First-principles data

compound, space group, case, theory, remark, result, measured
W2MoReS8, Pm, "free-standing 2D crystal, 2L", DFT-PBEsol, -, work function φ 4.11 eV, -
Mg14SnSb, Amm2, "neutral antimony antisite on the magnesium site (site 4 of 7), 32-atom supercell, referenced to the pure elements", DFT (LDA), doubtful: it includes the strain energy of another functional's geometry, E_f -0.41 eV, -
ordered SnS1.5Se0.5, Imm2, "substitutional arsenic impurity at the selenium site, 1 of 4 replaced", MACE-MPA-0+D3(BJ) (machine-learned potential), -, substitution energy 1.43 eV, -
Ga2AlAs3, P3m1, -, HSE06@PBE, -, computed band-gap energy 1.18 eV, -
perovskite KMgF3, Pm-3m, -, PW91, -, computed maximum bandgap in the neighbourhood of the Fermi energy 7.321 eV; computed gap between the highest occupied and lowest unoccupied levels 7.321 eV, -
TiVO4, P-421m, "(100) surface, thickness t = 9.1 Å", DFT (r2SCAN), -, EA 5.45 eV, -
ordered Cs0.5K0.5H, R-3m, "substitutional barium impurity at the cesium site, 1 of 7 replaced", hybrid DFT (HSE06), -, computed maximum bandgap in the neighbourhood of the Fermi energy 3.269 eV; computed gap between the highest occupied and lowest unoccupied levels 0.000 eV, -
TaRuN, P4/nmm, "neutral ruthenium antisite on the tantalum site, periodic cell with 24 atoms", PW91, -, average DOS within approximately ±0.4 eV of the Fermi level 0.736 states/eV per atom, -
beta-LiAl, Fd-3m, "In substituting for Li, 1 in 16", DFT-PBE, -, substitution energy 1.23 eV, -
In3GaSe4, P21/m, "sheet, 1 layer", HSE06@PBE, -, computed band-gap energy 2.30 eV, -
RuCoNi, P3m1, "(11-20) surface, thickness t = 3.8 Å", DFT (r2SCAN), -, average DOS within approximately ±0.2 eV of the Fermi level 1.149 states/eV per atom; spin polarization near the Fermi level -35.29 %; largest local magnetic moment (spin contribution) 2.030 μB, -
wurtzite ZnSe, P63mc, -, PBE+D3(BJ), -, volume 23.3 Å³/atom, volume = 22.39 Å³/atom (diffraction)